Computed values

Ag2B (P-3m1)
functional: SCAN+rVV10
ΔE_f: 0.25 eV/atom

HfMoGaC (hafnium molybdenum gallium carbide) (P-3m1, #164)
functional: AM05
DOS within ~0.2 eV of E_F: 0.317 states/eV per atom

Mn2AlGe (manganese aluminum germanide) (I4mm, #107)
functional: DFT-LDA
lowest zone-centre optic mode frequency (negative when imaginary): 113.8 1/cm

intermetallic Ti2NbNi (Cmmm, #65)
functional: DFT (PBEsol)
remark: doubtful: it relaxed to a cell whose proportions differ from the given one's by over 8%
volume per atom: 14.9 Å³ per atom

V2S5 (vanadium sulfide) (C2/c, #15), in the Ta2S5 lattice
functional: r2SCAN meta-GGA
lowest zone-centre optic mode frequency (negative when imaginary): 57.03 1/cm

ZrNiCuIn (F-43m)
functional: HSE06 hybrid DFT
bulk modulus: 137 GPa

Y4Hf3ZrP4 (C2/m)
functional: PET-OMat-S (machine-learned potential)
lowest zone-centre optic mode frequency (negative when imaginary): 47.06 1/cm

HgGa2S2Se2 (C2, #5), under 2 GPa
functional: r2SCAN meta-GGA
dilatation ΔV/V: -4.346 %

ordered MgS0.4Se0.4Te0.2 (R3m, #160)
functional: TM
volume per atom: 25.7 Å³ per atom

ordered Ge0.375Si0.625 (R3m, #160), in the Sn3Si5 lattice
functional: DFT (PBEsol)
theoretical minimum direct band gap: 0.167 eV

intermetallic Ni2In (Fd-3m, #227)
functional: r2SCAN meta-GGA
ΔE_f: -0.02 eV/atom

YCoSi (P4/nmm)
functional: LDA (VWN)
DOS within ~0.2 eV of E_F: 0.990 states/eV per atom
maximum spin magnetic moment on a single atom: 0.000 Bohr magnetons

intermetallic CuPd2Sn (Fm-3m, #225)
functional: DFT (PBEsol)
volume per atom: 15.1 Å³ per atom

Ti2AgB2 (titanium silver boride) (Cmmm, #65)
functional: HSE06 hybrid DFT
ΔE_f: -0.62 eV/atom

NaCl-type InP
functional: MS2
volume per atom: 20.4 Å³ per atom
experiment: InP (F-43m): volume = 25.27 Å³/atom (diffraction)

ordered Mg0.2Cd0.8S0.4Te0.6 (R3m, #160)
functional: PET-MAD-S 1.6 (machine-learned potential)
Voigt–Reuss–Hill shear modulus: 13.98 GPa
isotropic Young's modulus in the Voigt–Reuss–Hill (VRH) scheme: 37.88 GPa
elastic constant C11: 65.64 GPa
elastic constant C12: 31.51 GPa
elastic constant C13: 31.08 GPa
elastic constant C33: 72.22 GPa